{"formula": "Sr23Hf4VO32", "sg": "Cmmm", "case": "(110) surface plane", "xc": "r2SCAN meta-GGA", "remark": "may be polar", "surface formation energy [J/m2]": 0.65}
{"formula": "Pt7MoN16", "sg": "R-3", "xc": "r2SCAN meta-GGA", "max. atomic moment [Bohr magnetons]": 1.39, "magnetisation μ0M [T]": 0.12, "abs(P(EF)) [%]": 57, "ferromagnetic stabilization energy relative to the lowest competing magnetic order [meV per magnetic atom]": 37}
{"formula": "MgHg15Cd16O32", "sg": "C2/m", "xc": "r2SCANh", "calculated band gap Eg [eV]": 1.82}
{"formula": "K3NaSe2", "sg": "Ibam", "xc": "G0W0 from r2SCAN (with r2SCAN's spin-orbit coupling added)", "calculated minimum direct band gap (G0W0+SOC) [eV]": 3.90, "calculated G0W0+SOC direct–fundamental gap difference [eV]": 0.00}
{"formula": "Pb4Zr3TiO12", "sg": "Pm", "xc": "HSE06 hybrid DFT", "calculated band gap Eg [eV]": 3.93}
{"formula": "Ba2BiSb2", "sg": "Immm", "xc": "r2SCAN+rVV10", "K0 [GPa]": 40}
{"formula": "Zn3Te2Se", "sg": "Cc", "case": "interstitial Cu atom (Cu_i)", "xc": "r2SCAN+rVV10", "remark": "may include the filling of a band", "single-atom copper binding energy in the host [eV]": -2.49}
{"formula": "ErCuGe", "sg": "P63mc", "xc": "r2SCAN meta-GGA", "K0 [GPa]": 100}
{"formula": "Ag16Cd8RhSi7O32", "sg": "P1", "xc": "r2SCAN meta-GGA", "cell volume per atom [Å^3/atom]": 13.4}
{"formula": "Li2CoTi4O4(PO4)4", "sg": "P1", "xc": "r2SCAN+U", "remark": "the magnetic order is undecided", "magnetic moment [μ_B/atom]": 0.10}
{"formula": "KSi3As3", "sg": "Pbam", "xc": "r2SCAN meta-GGA", "cell volume per atom [Å^3/atom]": 25.6}
{"formula": "Ga3SiCN3", "sg": "Pmn21", "xc": "r2SCAN meta-GGA", "cell volume per atom [Å^3/atom]": 11.1}
{"formula": "alpha′-FeCo", "xc": "RPBE", "remark": "on (110)", "Cdl (RPBE) [μF/cm²]": 20.7, "E_pzc from RPBE [V]": -0.15}
{"formula": "HoCu2Ge2", "sg": "I4/mmm", "xc": "r2SCAN meta-GGA", "cell volume per atom [Å^3/atom]": 16.5}
{"formula": "rutile TiO2", "case": "interstitial P atom (P_i)", "xc": "the study of a defect (r2SCAN, against HSE06's band edges, with one trapped carrier's self-interaction removed)", "defect formation energy (DFE) with EF at the center of the band gap, under defect-favoring growth conditions [eV]": -4.52}
{"formula": "Co4ZnGa11", "sg": "P2/m", "xc": "r2SCAN meta-GGA", "crystallographic density Dx [g/cm³]": 7.28, "decomposition energy ΔEd (compound minus competing phases) [meV atom⁻¹]": 0, "atomization energy per atom [eV per atom]": 3.42, "density of states at the Fermi level [per eV per atom]": 0.35}
{"formula": "Bi2S3", "sg": "Pnma", "case": "interstitial Fe atom (Fe_i)", "xc": "r2SCAN+rVV10, against HSE06's band edges", "donor CTL below the CB minimum [eV]": 0.13, "energy of the defect's acceptor level (E_VBM = 0) [eV]": 1.88, "depth ΔE of the deepest defect level from the closer of Ec and Ev [eV]": 0.86}
{"formula": "La3Pd4Ga4", "sg": "Immm", "xc": "r2SCAN meta-GGA", "magnetic moment [μ_B/atom]": 0.00}
{"formula": "ScIn3S6", "sg": "I41/amd", "xc": "r2SCAN meta-GGA", "ΔHf [eV per atom]": -1.10}
{"formula": "BaZn2O3", "sg": "Immm", "case": "(112) surface plane", "xc": "r2SCAN+rVV10", "surface formation energy [J/m2]": 1.14}
{"formula": "Cu4Al3Sb(SO4)8", "sg": "C2/m", "xc": "r2SCANh", "cell volume per atom [Å^3/atom]": 13.1}
{"formula": "Sr2ZnAl", "sg": "R3m", "xc": "rev-vdW-DF2", "crystallographic density Dx [g/cm³]": 3.20, "decomposition energy ΔEd (compound minus competing phases) [meV atom⁻¹]": 49, "density of states at the Fermi level [per eV per atom]": 1.09}
{"formula": "YCu4Ga", "sg": "Cmmm", "xc": "r2SCAN meta-GGA", "ΔHf [eV per atom]": -0.32}
{"formula": "ThB4", "sg": "P4/mbm", "measured": "volume = 10.83 Å³/atom (diffraction)", "xc": "r2SCAN meta-GGA", "cell volume per atom [Å^3/atom]": 10.9}
{"formula": "CsCl-type LaTl", "xc": "RPA on RPBE's orbitals, for r2SCAN's lowest face", "surface energy in the random phase approximation [J/m2]": 0.98}
{"formula": "FeAl6Si2", "sg": "P-62m", "xc": "r2SCAN meta-GGA", "lowest E_f (antisite pair) [eV]": 0.64}
{"formula": "V2O5", "sg": "Pnma", "case": "Ti atom occupying a vanadium lattice site (Ti_V)", "xc": "the study of a defect (r2SCAN+rVV10, against HSE06's band edges)", "defect formation energy (DFE) with EF at the center of the band gap, under defect-favoring growth conditions [eV]": 1.76}
{"formula": "Y2Ge", "sg": "Pnma", "xc": "r2SCAN meta-GGA", "crystallographic density Dx [g/cm³]": 5.34, "decomposition energy ΔEd (compound minus competing phases) [meV atom⁻¹]": 60, "atomization energy per atom [eV per atom]": 4.80, "density of states at the Fermi level [per eV per atom]": 0.36}
{"formula": "La2MgRu2", "sg": "P4/mbm", "case": "(102) surface plane", "xc": "r2SCAN meta-GGA", "remark": "perhaps lowered by a distortion", "surface formation energy [J/m2]": 0.75}
{"formula": "Ca2BiCrO6", "sg": "P21/c", "xc": "r2SCAN+U", "max. atomic moment [Bohr magnetons]": 2.42, "magnetisation μ0M [T]": 0.00, "ferromagnetic stabilization energy relative to the lowest competing magnetic order [meV per magnetic atom]": -1}
{"formula": "Ag3HfF7", "sg": "Cm", "xc": "r2SCAN+rVV10", "ΔHf [eV per atom]": -2.53}
{"formula": "Ti5N4", "sg": "P-3m1", "case": "(10-13) surface", "xc": "r2SCAN meta-GGA", "surface formation energy [J/m2]": 1.64}